According to r2SCAN, orthorhombic WO$_{3}$ (Ima2, #46) has a crystallographic density D$_{x}$ of 7.07 g/cm^3, a formation energy with respect to competing phases of 11 meV/atom and an E$_{coh}$ per atom of 6.43 eV/atom. In the lab, WO3 (P21/c) shows a density of 7.16 g/cm³ (specific gravity) and a cohesive energy of 2439.8 kJ/mol (enthalpy of atomisation at 298.15 K). According to r2SCAN, monoclinic Cs$_{20}$Ag$_{2}$Cu$_{8}$GeNb$_{8}$MoTe$_{40}$ (C2, #5) has a crystallographic density D$_{x}$ of 4.77 g/cm^3, a formation energy with respect to competing phases of 13 meV/atom and an E$_{coh}$ per atom of 3.33 eV/atom. At the r2SCAN+U+rVV10 level, cubic Fe$_{3}$Na$_{4}$Ge$_{3}$O$_{12}$Cl (P-43n, #218) shows a crystallographic density D$_{x}$ of 3.03 g/cm^3 and a formation energy with respect to competing phases of 58 meV/atom. At the r2SCAN level, rhombohedral ZnNi$_{2}$Ge$_{3}$ (R3m, #160) shows a crystallographic density D$_{x}$ of 7.48 g/cm^3, a formation energy with respect to competing phases of 28 meV/atom, an E$_{coh}$ per atom of 3.90 eV/atom and a density of states at the Fermi energy of 0.33 per eV per atom. At the r2SCAN+rVV10 level, tetragonal Be$_{3}$HgTe$_{4}$ (I-42m, #121) shows a crystallographic density D$_{x}$ of 6.12 g/cm^3, a formation energy with respect to competing phases of 31 meV/atom and an E$_{coh}$ per atom of 3.16 eV/atom. According to r2SCAN, CaPbO2 (C2/c) has a crystallographic density D$_{x}$ of 7.21 g/cm^3 and an E$_{coh}$ per atom of 4.76 eV/atom. At the r2SCAN+rVV10 level, tetragonal In$_{5}$Zn$_{2}$Ag$_{4}$Tl$_{4}$Li$_{5}$S$_{20}$ (I-4, #82) shows a crystallographic density D$_{x}$ of 4.70 g/cm^3, a formation energy with respect to competing phases of 29 meV/atom and an E$_{coh}$ per atom of 3.43 eV/atom. At the r2SCAN+rVV10 level, orthorhombic MoTaRbSeS$_{3}$ (Pmm2, #25) shows a crystallographic density D$_{x}$ of 5.52 g/cm^3, a formation energy with respect to competing phases of -4 meV/atom and an E$_{coh}$ per atom of 5.09 eV/atom. According to r2SCAN+rVV10, CaGe3 (R-3m) has a crystallographic density D$_{x}$ of 4.69 g/cm^3, a formation energy with respect to competing phases of 41 meV/atom, an E$_{coh}$ per atom of 3.99 eV/atom and a density of states at the Fermi energy of 0.09 per eV per atom. According to r2SCAN, Ta5Cr2C5 (I4/mmm) has a crystallographic density D$_{x}$ of 12.85 g/cm^3, a formation energy with respect to competing phases of 21 meV/atom, an E$_{coh}$ per atom of 7.62 eV/atom and a density of states at the Fermi energy of 0.35 per eV per atom. At the r2SCAN+rVV10 level, trigonal Y$_{2}$CI$_{2}$ (P-3c1, #165) shows a crystallographic density D$_{x}$ of 5.34 g/cm^3, a formation energy with respect to competing phases of 7 meV/atom and an E$_{coh}$ per atom of 5.06 eV/atom. At the r2SCAN level, Zr4Nb4Si8Sb4Se3S (P4mm) shows a crystallographic density D$_{x}$ of 6.35 g/cm^3, a formation energy with respect to competing phases of 45 meV/atom, an E$_{coh}$ per atom of 5.25 eV/atom and a density of states at the Fermi energy of 0.24 per eV per atom. At the r2SCAN level, CaBiZnVO6 (Pnma) shows a crystallographic density D$_{x}$ of 5.37 g/cm^3 and an E$_{coh}$ per atom of 5.07 eV/atom. According to r2SCAN+rVV10, orthorhombic AgBa$_{2}$TlTe$_{3}$ (Cmce, #64) has a crystallographic density D$_{x}$ of 6.16 g/cm^3 and an E$_{coh}$ per atom of 3.74 eV/atom. At the r2SCAN level, hexagonal SnTi$_{36}$Si$_{17}$N$_{18}$ (P-6m2, #187) shows a crystallographic density D$_{x}$ of 4.81 g/cm^3, a formation energy with respect to competing phases of 67 meV/atom, an E$_{coh}$ per atom of 5.98 eV/atom and a density of states at the Fermi energy of 0.34 per eV per atom. At the r2SCAN+U level, rhombohedral NiZnPb$_{2}$O$_{6}$ (R3, #146) shows a crystallographic density D$_{x}$ of 8.68 g/cm^3 and a formation energy with respect to competing phases of 42 meV/atom. According to r2SCAN+U, wurtzite MnO has a crystallographic density D$_{x}$ of 4.43 g/cm^3 and a formation energy with respect to competing phases of -57 meV/atom. When MnO (Fm-3m) is measured, the density is 5.44 g/cm³ (given as specific gravity). According to r2SCAN, triclinic AuPdMn (P1, #1) has a crystallographic density D$_{x}$ of 12.46 g/cm^3, a formation energy with respect to competing phases of 51 meV/atom, an E$_{coh}$ per atom of 3.94 eV/atom and a density of states at the Fermi energy of 0.32 per eV per atom. According to r2SCAN+rVV10, orthorhombic Rb$_{3}$BAs$_{2}$ (Immm, #71) has a crystallographic density D$_{x}$ of 3.35 g/cm^3, a formation energy with respect to competing phases of 19 meV/atom and an E$_{coh}$ per atom of 2.97 eV/atom. As measured, Rb3BAs2 (monoclinic, C2/c) has a density of 3.334 g/cm³ (single crystal, X-ray density). At the r2SCAN level, cubic AgSbO$_{3}$ (P23, #195) (non-spin-polarized) shows a crystallographic density D$_{x}$ of 6.73 g/cm^3. According to r2SCAN, orthorhombic Ti$_{3}$Si$_{3}$As$_{2}$Te (Pmmn, #59) has a crystallographic density D$_{x}$ of 5.62 g/cm^3, an E$_{coh}$ per atom of 4.66 eV/atom and a density of states at the Fermi energy of 0.339 per eV per atom. At the r2SCAN level, monoclinic ScH$_{2}$I (P2$_{1}$/c, #14) shows a crystallographic density D$_{x}$ of 3.77 g/cm^3, a formation energy with respect to competing phases of 21 meV/atom and an E$_{coh}$ per atom of 3.35 eV/atom. According to r2SCAN, tetragonal Ca$_{3}$SiO$_{5}$ (P4/ncc, #130) has a crystallographic density D$_{x}$ of 3.19 g/cm^3, a formation energy with respect to competing phases of 17 meV/atom and an E$_{coh}$ per atom of 6.08 eV/atom. Measurements on Ca3SiO5 (phase not stated) find a density of 3.13 g/cm³. At the r2SCAN level, hexagonal HgLi$_{2}$ (P6/mmm, #191) shows a crystallographic density D$_{x}$ of 6.95 g/cm^3, a formation energy with respect to competing phases of 42 meV/atom, an E$_{coh}$ per atom of 1.49 eV/atom and a density of states at the Fermi energy of 0.36 per eV per atom. At the r2SCAN level, Ba5SrMg2Si4O16 (C2/m) shows a crystallographic density D$_{x}$ of 5.04 g/cm^3, a formation energy with respect to competing phases of 35 meV/atom and an E$_{coh}$ per atom of 6.03 eV/atom. At the r2SCAN level, monoclinic Ta$_{4}$Cu$_{2}$O$_{11}$ (C2/c, #15) shows a crystallographic density D$_{x}$ of 8.18 g/cm^3, a formation energy with respect to competing phases of 34 meV/atom and an E$_{coh}$ per atom of 6.77 eV/atom. According to r2SCAN+rVV10, orthorhombic Bi$_{14}$Rh$_{3}$ (Fddd, #70) has a crystallographic density D$_{x}$ of 11.25 g/cm^3, a formation energy with respect to competing phases of 29 meV/atom, an E$_{coh}$ per atom of 3.22 eV/atom and a density of states at the Fermi energy of 0.43 per eV per atom. According to r2SCAN, monoclinic Ta$_{2}$Hf$_{4}$RbN$_{9}$ (C2/m, #12) has a crystallographic density D$_{x}$ of 8.24 g/cm^3 and an E$_{coh}$ per atom of 6.87 eV/atom. According to vdW-DF3-opt2, B2S3 (Cm) has a crystallographic density D$_{x}$ of 1.67 g/cm^3 and a formation energy with respect to competing phases of 15 meV/atom. As measured, B2S3 (phase not stated) has a density of 1.93 g/cm³. At the r2SCAN level, cubic BN (F-43m, #216) shows a crystallographic density D$_{x}$ of 3.50 g/cm^3, a formation energy with respect to competing phases of 59 meV/atom and an E$_{coh}$ per atom of 6.81 eV/atom. In experiments on it, the density is 3.49 g/cm³ (cubic (c-BN)) and the cohesive energy is 6.76 eV per atom (with the zero-point energy taken out). According to r2SCAN, trigonal V$_{4}$C$_{2}$H (P-3m1, #164) has a crystallographic density D$_{x}$ of 5.69 g/cm^3, a formation energy with respect to competing phases of 27 meV/atom, an E$_{coh}$ per atom of 5.70 eV/atom and a density of states at the Fermi energy of 0.57 per eV per atom. At the r2SCAN+rVV10 level, NaRhSeS (R3m) shows a crystallographic density D$_{x}$ of 5.26 g/cm^3, a formation energy with respect to competing phases of 21 meV/atom and an E$_{coh}$ per atom of 4.06 eV/atom.